crystal & space group & case & method & remark & result & lab value \\
\hline
CsLi$_3$O$_{12}$Ta$_4$ & Im$\bar{3}$, cubic & - & SevenNet-l3i5 (machine-learned potential) & - & E$_{form}$ -2.56 eV/atom & - \\
Mn3Si & Pm-3n & no spin & DFT-r2SCAN & doubtful: it includes the strain energy of another functional's geometry & energy referenced to the solution from a ferromagnetic initial guess 114.2 meV per Mn atom & - \\
Se$_2$V & R3m, rhombohedral & - & HSE06+D3(BJ) & - & calculated electronic band gap 0.00 eV & - \\
LaNi4Sb2 & R-3m & - & MACE-MPA-0 (machine-learned potential) & - & single-crystal elastic constant C11 173.0 GPa; single-crystal elastic constant C12 78.73 GPa; single-crystal elastic constant C13 70.86 GPa; single-crystal elastic constant C33 142.3 GPa; single-crystal elastic constant C44 23.02 GPa & - \\
MgMo5Se8 & F-43m & - & B1WC & - & calculated electronic band gap 0.91 eV & - \\
BrGaI$_2$ & P$\bar{1}$, triclinic & P = 4 GPa & GW (G0W0 from HSE06) & - & calculated electronic band gap 3.41 eV & - \\
Lu$_3$O$_3$Sb & C2/m, monoclinic & - & DFT-r2SCAN & doubtful & electron band mass 4.39 m₀ & - \\
Zr2Zn3Al3 & Pmmm & +1.5% biaxial strain in the (100) plane & PET-MAD-S 1.6 (machine-learned potential) & - & strain energy per atom 3.686 meV per atom; mean in-plane normal stress in the tension-positive convention 2.272 GPa & - \\
Ni2AgRu4 & Imm2 & - & DFT-PBEsol & - & E$_{form}$ 0.20 eV/atom & - \\
Bi-I & - & ε$_{biax}$ = -1% in the (10$\bar{1}$0) plane & DFT-PBEsol & - & DOS near E$_F$ (about ±0.2 eV) 0.100 states/eV per atom; strain energy per atom 1.553 meV per atom; mean in-plane normal stress in the tension-positive convention -0.640 GPa & - \\
As$_2$Mg$_2$PSbSi$_2$ & C2, monoclinic & - & DFT-r2SCAN & - & theoretical density 3.493 g/cc; ⟨d$_{NN}$⟩ 2.394 Å; unit-cell edge length a 12.19 Å; cell parameter along the b axis 5.972 Å; c-axis length 6.008 Å; lattice angle β of the conventional cell 117.7 deg & - \\
Al$_5$TiW$_2$ & P4/mmm, tetragonal & - & DFT-PBEsol & - & DOS near E$_F$ (about ±0.2 eV) 0.612 states/eV per atom & - \\
ZnAl2O4 spinel & Fd-3m & +4.5% shear strain between [001] and [110] & QSGW & - & calculated electronic band gap 7.76 eV & - \\
LiLuNiPb & F-43m & +1.5% biaxial strain in the (001) plane & MACE-MPA-0+D3(BJ) (machine-learned potential) & - & strain energy per atom 4.046 meV per atom; mean in-plane normal stress in the tension-positive convention 2.529 GPa & - \\
SSb$_4$Se$_5$ & C2/m, monoclinic & - & PET-OMAD-S (machine-learned potential) & - & bulk modulus B 32 GPa & - \\
Al$_3$Co$_2$Cu & I4/mmm, tetragonal & - & DFT-PBEsol & without LO-TO splitting & highest optical phonon frequency at Γ 376 cm⁻¹ & - \\
CHf$_3$N$_2$Nb & Imm2, orthorhombic & uniaxial [001] strain of -1% & DFT-PBEsol & - & calculated electronic band gap 0.00 eV & - \\
As$_3$Be$_4$Cs & P4/mmm, tetragonal & - & MACE-MPA-0 (machine-learned potential) & - & single-crystal elastic constant C44 25.20 GPa; VRH Poisson's ratio 0.250; v$_L$ (polycrystal) 4.159 km s⁻¹; polycrystalline transverse sound velocity 2.402 km s⁻¹; Debye temperature (elastic) 297.7 K & - \\
Hf5Te4 & I4/m & -0.5% biaxial strain in the (001) plane & DFT-PBEsol & - & atomic volume 23.3 Å^3/atom & - \\
CrRh$_4$ & I4/m, tetragonal & ε$_{biax}$ = -3% in the (001) plane & DFT-r2SCAN & - & ε$_{zz}$ (z normal to the (001) plane) 2.885 % & - \\
NTi & I4/mmm, tetragonal & - & MACE-MPA-0 (machine-learned potential) & - & atomic volume 9.5 Å^3/atom & NTi (Fm-3m): volume 9.51 Å³/atom (diffraction) \\
B1 AlN & - & uniaxial [001] strain of +1.5% & MEAM (force field) & - & atomic volume 8.6 Å^3/atom & unstrained AlN (P63mc): volume 10.43 Å³/atom (diffraction) \\
As$_5$BiSe$_6$Te$_3$ & P3m1, trigonal & - & rev-vdW-DF2 & - & calculated electronic band gap 0.17 eV & - \\
Al$_3$Fe$_2$Ru & P4/mmm, tetragonal & - & PBEsol+SOC & - & DOS near E$_F$ (about ±0.2 eV) 0.860 states/eV per atom; largest atomic spin magnetic moment 1.475 μB; largest orbital moment magnitude on any atom 0.038 μB & - \\